Simulation summary

triclinic ordered Mo0.5W0.5Cr5 [P-1, No. 2] / OFR2 / density of states within about 0.4 eV of the Fermi level: 0.755 states/eV per atom
tetragonal YPd5Al4 [P4/mmm, No. 123] / DFT (LDA) (remark: doubtful) / density of states within about 0.2 eV of the Fermi level: 0.400 states/eV per atom
cubic Te [Pm-3m, No. 221] / DFT-HSE06 / volume: 31.5 Å³ per atom [observed: Te (P3121): volume 33.94 Å³/atom (diffraction)]
monoclinic Ag3Pd5 [C2/m, No. 12], C2/m atomic arrangement with 46% mixed pairs / DFT-HSE06 (remark: doubtful: it includes the strain energy of another functional's geometry) / formation energy: -0.08 eV per atom
MgVO3 [Cmcm], +2.4% biaxial strain in the (100) plane, other dimensions held / DFT-PBEsol / net magnetic moment: 0.20 μB per atom
Rh2RuAl4 [R3m], +2% biaxial strain in the (0001) plane / MVS / calculated band gap: 0.00 eV
LaSeO [Cmce] / DFT-PBEsol / median energy of the optical transitions: 4.498 eV
In3AlO6 [Cmc21] / DFT-r2SCAN (remark: doubtful) / hole mass (harmonic mean over directions): 1.798 m_e
trigonal BaFeS2O8 [P-3m1, No. 164], +1.5% uniaxial deformation along [0001] / DFT-HSE06 / volume: 14.7 Å³ per atom
monoclinic CaNaAuGeS4 [C2, No. 5] / DFT-PBEsol / density: 4.171 g/cm³ / mean distance to the nearest neighbour: 2.383 Å / lattice constant a: 9.319 Å / lattice constant b: 6.994 Å / lattice constant c: 6.930 Å / β of the conventional cell: 125.7 °
B2 TiRu, -1.5% uniaxial deformation along [111] / WC / volume: 14.1 Å³ per atom [observed: unstrained TiRu (Pm-3m): volume 14.42 Å³/atom (diffraction)]
tetragonal LaZnAl2Sn [I4mm, No. 107] / DFT-HSE06 / calculated band gap: 0.00 eV